Computed values

[HSE06] ScAl2CNO (#166): calculated widest gap near the Fermi level = 1.111 eV, calculated gap between filled and empty levels = 1.111 eV
[PBEsol] BaZrSiO5 (C2/c), Lu substituting for Ba, 1 in 4: calculated widest gap near the Fermi level = 3.985 eV, calculated gap between filled and empty levels = 0.000 eV
[HSE06] CsRb2IrO4 (I-4m2), neutral O interstitial, 32-atom cell: calculated widest gap near the Fermi level = 1.735 eV, calculated gap between filled and empty levels = 1.735 eV, net spin moment of the cell = 8 μB, largest spin moment on one atom = 0.967 μB
[r2SCAN+D3(BJ)] cesium hexafluorotitanate (Cs2TiF6) (#225): calculated widest gap near the Fermi level = 5.687 eV, calculated gap between filled and empty levels = 5.687 eV
[r2SCAN0] fergusonite yttrium niobate, K dopant on an Y site, 1 in every 4 substituted: calculated widest gap near the Fermi level = 2.333 eV, net spin moment of the cell = 2 μB, largest spin moment on one atom = 0.526 μB; vs experimental value: undoped YNbO4 (C2/c): band gap = 4.1 eV
[PBEsol] Li2MnF5 (#15), neutral missing F atom (next to 3 Li and 1 Mn), supercell of 32 atoms (remark: doubtful: the moment doesn't fit the electron count, so bands are partly filled on this k-mesh): calculated widest gap near the Fermi level = 0.974 eV, calculated gap between filled and empty levels = 0.000 eV
[r2SCAN] Y3Sc2AlN6 (#12): calculated widest gap near the Fermi level = 0.616 eV, calculated gap between filled and empty levels = 0.616 eV
[LDA] W3MoSe3Te5 (#156): calculated widest gap near the Fermi level = 0.477 eV, calculated gap between filled and empty levels = 0.477 eV
[HLE17] delafossite copper gallium oxide: calculated widest gap near the Fermi level = 1.483 eV, calculated gap between filled and empty levels = 1.483 eV; vs experimental value: band gap = 2.55 eV (powder, optical absorption)
[HSE06] CdZn3SnO6 (#160), neutral Cd on the Zn site (site 3 of 3), supercell of 33 atoms: calculated widest gap near the Fermi level = 0.600 eV, calculated gap between filled and empty levels = 0.600 eV
[r2SCAN+rVV10] AgBiCr2O8 (I-4), Mo substituting for Cr (site 1 of 2), 1 in 8: calculated widest gap near the Fermi level = 1.490 eV, calculated gap between filled and empty levels = 1.490 eV
[vdW-DF3-opt2] cinnabar-type mercury selenide, Pt dopant on a Hg site, 1 in every 12 substituted: calculated widest gap near the Fermi level = 0.309 eV, calculated gap between filled and empty levels = 0.309 eV; vs experimental value: undoped HgSe (F-43m): band gap = 0.0 eV (zero-gap material)
[HSE06] Fr2LaAgBr6 (#225), neutral Br interstitial, supercell of 40 atoms: calculated widest gap near the Fermi level = 3.935 eV, net spin moment of the cell = 1 μB, largest spin moment on one atom = 0.541 μB
[GW (G0W0 from r2SCAN)] Mo2S2SeTe, two-dimensional (2D) nanosheet: calculated widest gap near the Fermi level = 2.218 eV, calculated gap between filled and empty levels = 2.218 eV
[PBEsol] double perovskite strontium aluminum tantalate, Hf dopant on a Sr site, 1 in every 8 substituted: calculated widest gap near the Fermi level = 3.038 eV, calculated gap between filled and empty levels = 0.521 eV
[PBE0-1/3] MgBeZnTe3 (#156), neutral Be on the Zn site, supercell of 24 atoms: calculated widest gap near the Fermi level = 3.999 eV, calculated gap between filled and empty levels = 3.999 eV